Computed values

Within r2SCAN+rVV10, BaLi2SiTe4 (space group I-42m) is found to have a mean atomic volume of 31 A^3/atom.
Within r2SCAN+rVV10, Pd5Mg5Sb (space group Pmm2) is found to have a mean atomic volume of 17 A^3/atom.
Measurements on GaP (F-43m) find a volume of 20.24 Å³/atom (diffraction). hexagonal GaP was studied in HSE06, where its mean atomic volume equals 20 A^3/atom.
Th2CaO5 (space group P21/c) was studied in HSE06, where its mean atomic volume equals 15 A^3/atom.
Zn2HgSb3 (space group P21/c) was studied in r2SCAN, where its mean atomic volume equals 27 A^3/atom.
AuCu2Na3O6 (space group C2/m) was studied in r2SCAN+U, where its mean atomic volume equals 12 A^3/atom.
Within r2SCAN, MoNb6Ti2Hf (space group R-3m) is found to have a mean atomic volume of 18 A^3/atom.
Cu2Pd2Li (space group R-3m) was studied in r2SCAN, where its mean atomic volume equals 13 A^3/atom.
Within r2SCAN, Al4Mg2Ca3Si4As2 (space group C2/m) is found to have a mean atomic volume of 22 A^3/atom.
Within r2SCAN+rVV10, NbTaAg2O6 (space group R3) is found to have a mean atomic volume of 12 A^3/atom.
ZrCdTe2I2 (space group P-3m1) was studied in r2SCAN+D4, where its mean atomic volume equals 34 A^3/atom.
Within r2SCAN+U, MnCoBi2O6 (space group P21/c) is found to have a mean atomic volume of 12 A^3/atom.
Within r2SCAN+rVV10, BaRbP (space group Pbcn) is found to have a mean atomic volume of 35 A^3/atom.
MgLa2O4 (space group P42/ncm) was studied in r2SCAN, where its mean atomic volume equals 14 A^3/atom.
BeCu3S4 (space group I-42m) was studied in r2SCAN, where its mean atomic volume equals 16 A^3/atom.
Within r2SCAN, GaMg2BiO6 (space group R3) is found to have a mean atomic volume of 11 A^3/atom.
Within r2SCAN, Zr3Y4O12 (space group C2/m) is found to have a mean atomic volume of 13 A^3/atom.
CdKAs (space group Pbca) was studied in r2SCAN, where its mean atomic volume equals 30 A^3/atom.
Within r2SCAN, Zn4SrGe (space group P-6m2) is found to have a mean atomic volume of 19 A^3/atom.
Within r2SCAN, Fe3MnSi4 (space group R3) is found to have a mean atomic volume of 11 A^3/atom.
Ta2Hf3C5 (space group Immm) was studied in r2SCAN, where its mean atomic volume equals 12 A^3/atom.
Ta2Ti2ZnCu2O12 (space group P1) was studied in r2SCAN+U, where its mean atomic volume equals 11 A^3/atom.
Within r2SCAN, CoTbC2 (space group Amm2) is found to have a mean atomic volume of 12 A^3/atom.
TiMoC2 (space group P63/mmc) was studied in r2SCAN, where its mean atomic volume equals 10 A^3/atom.